Calculated properties

Within rigid-ion Morse (force field), ordered Zr0.25Ti0.75O2 (#115) (-1.2% biaxial strain in the (001) plane) is found to have a strain energy of 3.857 meV atom⁻¹ and a mean in-plane normal stress in the tension-positive convention of -4.237 GPa.
O3W (#129) was studied in GGA-PBE (remark: doubtful), where its average electron effective mass equals 0.25 m_e. In the lab, O3W (P21/c) shows an electron mass of 0.9 m_e (298 K, approximate value).
Within PBE+D3(BJ), CdHgSe2 (R3m) is found to have a cell volume per atom of 29.0 Å^3/atom.
Within SevenNet-0 (machine-learned potential), IrSi (#221) (remark: without LO-TO splitting) is found to have a highest optical phonon frequency at Γ of 36 1/cm.
AuGaF4 (Cmmm) was studied in PET-MAD-S 1.6+D3(BJ) (machine-learned potential), where its cell volume per atom equals 14.4 Å^3/atom.
Within GGA-PBEsol, LiSbTe2 (C2/m) is found to have a lattice constant a of 7.385 Å, a lattice constant b of 4.263 Å, a cell length c of 6.973 Å, a density ρ of 5.808 g/cm³ and a mean distance to the closest neighbouring atom of 2.992 Å.
Ba2FeNbO6 (#123) (started as P4/mmm) was studied in MACE-MPA-0 (machine-learned potential) (remark: not the ground state), where its cell volume per atom equals 14.0 Å^3/atom.
Na (#12) was studied in GGA-PBEsol (remark: doubtful), where its cell volume per atom equals 36.3 Å^3/atom. In experiments on Na (Im-3m), the volume is 37.98 Å³/atom (78 K, diffraction).